1. rhombohedral magnesium scandium sulfide (MgSc2S4) in R-3m: r2SCAN+D3(BJ) atomic volume 23.5 Å3/atom; vs experimental value: MgSc2S4 (Fd-3m): volume 21.43 Å³/atom (diffraction)
2. rhombohedral Cu3Na2RbP2 in R-3m: PBEsol+D3 atomic volume 19.0 Å3/atom
3. MoP in P63/mmc, +1% biaxial strain in the (0001) plane: r²SCAN lowest optical phonon frequency at Γ (imaginary shown as negative) 166.0 cm^-1
4. orthorhombic C4H5NO3 in P212121, P = 3 GPa: r2SCAN+D3(BJ) (remark: doubtful) electron effective mass 5.22 mₑ
5. orthorhombic Ga2AuAgS4 in P2221: r2SCAN0 calculated bandgap energy 2.39 eV
6. orthorhombic AlCu2Pt3 in Cmmm: GGA-PBEsol atomic volume 13.5 Å3/atom
7. GST124 (GeSb2Te4), 2D slab, uniaxial strain of +1% parallel to the shortest primitive vector: LDA (remark: doubtful) VBM depth below vacuum 5.26 eV
8. tetragonal Cu2Rh5Mn in I4/mmm, (100) biaxial strain, ε = +1.6%: HSE06 calculated bandgap energy 0.00 eV
9. orthorhombic AlCu2Pt2Ti3 in Pmm2: SCAN+rVV10 N(E) within ~0.2 eV of EF 0.756 states/eV per atom
10. hexagonal AgPd3AuNi in P-6m2: GGA-PBEsol total magnetic moment per atom 0.18 μB/atom
11. monoclinic Cr5Te8: AM05 E_form -0.12 eV/atom
12. CaZnO2 in P21/m, at 2 GPa: r²SCAN calculated bandgap energy 2.64 eV
13. trigonal ZrHf3N2Te2 in P3m1: r²SCAN B0 149 GPa
14. hexagonal Co3Ge in P63/mmc: HSE06 (remark: doubtful) atomic volume 11.9 Å3/atom
15. C3H5I5NNb in Pna21: PET-MAD-S 1.6+D3(BJ) (machine-learned potential) G_Hill 3.75 GPa, E_VRH 9.82 GPa, Poisson's ratio (Voigt–Reuss–Hill average) 0.308
16. orthorhombic LuCa3NP2 in Immm: r²SCAN calculated lowest direct bandgap 1.014 eV